With DD-RSH-CAM, we obtain for the W_Ga defect in tetragonal Ga₂S₂Te [I4₁md, no. 109] (1/16 substitution) a calculated largest energy gap near the Fermi level of 1.633 eV and a calculated occupied-unoccupied gap of 1.633 eV.
In experiments on Ga0.2In0.8P (alloy, F-43m), the band gap is 1.54 eV (single crystal, 300 K, direct, absorption). Calculations on tetragonal In₄GaP₅ [I4̄, no. 82] with HSE yield a calculated largest energy gap near the Fermi level of 1.578 eV and a calculated occupied-unoccupied gap of 1.578 eV.
With HSE, we obtain for orthorhombic Cs₂Li₂ZrSe₄ [C222, no. 21] a calculated largest energy gap near the Fermi level of 3.425 eV and a calculated occupied-unoccupied gap of 3.425 eV.
With HISS, we obtain for S substituting for O (2-fold site) in ZnP2O4H4 [Pmma] (1 in 16) a calculated largest energy gap near the Fermi level of 5.414 eV and a calculated occupied-unoccupied gap of 5.414 eV.
Calculations on the Pb_Na defect (4-fold site) in monoclinic Na₂Ga₂O₂SSe [Pm, no. 6] (1/8 substitution) with HSE yield a calculated largest energy gap near the Fermi level of 1.907 eV, a calculated occupied-unoccupied gap of 1.021 eV, a M_tot per cell of 1 μB and a max. atomic spin moment ms of 0.281 μB.
Measurements on undoped InGaS3 (P61) find a band gap of 2.73 eV (imaging spectroscopic ellipsometry). Calculations on the Hf_In defect in hexagonal InGaS₃ [P6₁, no. 169] (1/6 substitution) with HSE yield a calculated largest energy gap near the Fermi level of 2.386 eV, a calculated occupied-unoccupied gap of 0.513 eV, a M_tot per cell of 1 μB and a max. atomic spin moment ms of 0.360 μB.
Calculations on a neutral O interstitial in W2CrTeO12 [P1] (32-atom cell) with HSE yield a calculated largest energy gap near the Fermi level of 1.589 eV, a calculated occupied-unoccupied gap of 1.589 eV, a M_tot per cell of 2 μB and a max. atomic spin moment ms of 0.838 μB.
Calculations on the Zr_Ti defect (site 3 of 3) in monoclinic PbTi₃O₇ [P2₁/m, no. 11] (1/12 substitution) with GGA-PBEsol yield a calculated largest energy gap near the Fermi level of 1.990 eV and a calculated occupied-unoccupied gap of 1.990 eV.
With HSEsol, we obtain for the N_Se defect (site 3 of 3) in a sheet of In₈Te₂Se₃S₃ (1/6 substitution) (remark: doubtful) a calculated largest energy gap near the Fermi level of 1.032 eV.
With HSE, we obtain for the N_O defect (4-fold site) in cubic Co₄B₆O₁₃ [I4̄3m, no. 217] (1/26 substitution) (remark: not the ground state) a calculated largest energy gap near the Fermi level of 2.486 eV, a calculated occupied-unoccupied gap of 1.297 eV, a M_tot per cell of 23 μB and a max. atomic spin moment ms of 2.701 μB.
Calculations on the Sr_Ba defect in rhombohedral BaOsF₆ [R3̄m, no. 166] (1/4 substitution) with HSE (remark: doubtful) yield a calculated largest energy gap near the Fermi level of 2.180 eV.
When undoped InN (P63mc) is measured, the band gap is 0.7 eV (photoluminescence). With r2SCAN0, we obtain for the Rh_In defect in indium(III) nitride (1/18 substitution) (remark: doubtful) a calculated largest energy gap near the Fermi level of 0.898 eV.